First-principles data

1. TiO (Fm-3m): DFT-PBEsol atomic volume 9.5 Å3/atom [measured: volume = 9.89 Å³/atom (diffraction)]
2. CoPt2Ni9 (P-3m1), -0.5% equibiaxial strain in (0001): PET-OMat-S (machine-learned potential) atomic volume 11.6 Å3/atom
3. Ba5BiPO2 (Cm): DFT-r2SCAN atomic volume 32.6 Å3/atom
4. MgFe2O4 (Imma): SevenNet-l3i5 (machine-learned potential) atomic volume 11.0 Å3/atom [measured: MgFe2O4 (P4122): volume = 9.98 Å³/atom (diffraction)]
5. NaCl-type InAs, external pressure of 2 GPa: DFT-HSE06 atomic volume 22.2 Å3/atom [measured: InAs (F-43m) at ambient pressure: volume = 27.79 Å³/atom (diffraction)]
6. CdGeI4 (C2/m), external pressure of 4 GPa: rev-vdW-DF2 atomic volume 31.2 Å3/atom
7. Sr9Cd4Bi9 (Pbam), -1% biaxial strain in the (010) plane: optB88-vdW atomic volume 35.7 Å3/atom
8. VCdBr4 (C2/m), spins parallel: r2SCAN+D3(BJ) atomic volume 27.3 Å3/atom
9. Ge10SiC (Cm), external pressure of 2 GPa: GFN1-xTB (tight binding) atomic volume 21.5 Å3/atom
10. Sc4ZrO (C2/c), uniaxially strained by +4.5% along [100]: DFT-PBEsol atomic volume 19.5 Å3/atom
11. Y4Co2Sn5 (C2/m), +1% biaxial strain in the (010) plane: DFT-HSE06 atomic volume 23.3 Å3/atom
12. ZrAu4 (I4/m), +1% biaxial strain in the (001) plane: EAM (force field) atomic volume 18.8 Å3/atom
13. PbMg2SeTe2 (P3m1), external pressure of 2 GPa: DFT-r2SCAN atomic volume 33.3 Å3/atom
14. CaIrGaSn (Cmc21), external pressure of 2 GPa: SevenNet-0 (machine-learned potential) atomic volume 20.4 Å3/atom
15. Al4Ti3C6 (R-3m): SevenNet-l3i5 (machine-learned potential) atomic volume 10.9 Å3/atom
16. OF2 (Fm-3m): vdW-DF-cx atomic volume 10.0 Å3/atom
17. Zn2AlNS2 (Cmc21): DFT-r2SCAN atomic volume 16.1 Å3/atom
18. Hf3N2 (R-3c): DFT-r2SCAN atomic volume 13.7 Å3/atom
19. GdMnRuGe2 (I-4m2): PET-OMat-S (machine-learned potential) atomic volume 17.6 Å3/atom
20. Co3NiIn12 (Amm2), external pressure of 3 GPa: PET-OMAD-S (machine-learned potential) atomic volume 19.5 Å3/atom
21. Mg3Cd2ZnSe6 (P3m1): PET-OMat-S (machine-learned potential) atomic volume 27.4 Å3/atom
22. Cs2SnCl3Br (I4mm): DFT-PBEsol atomic volume 37.7 Å3/atom
23. W8Pt (I4/mmm): EAM (force field) atomic volume 16.0 Å3/atom
24. Pt4NiCu3 (P4/mmm): rVV10 atomic volume 14.1 Å3/atom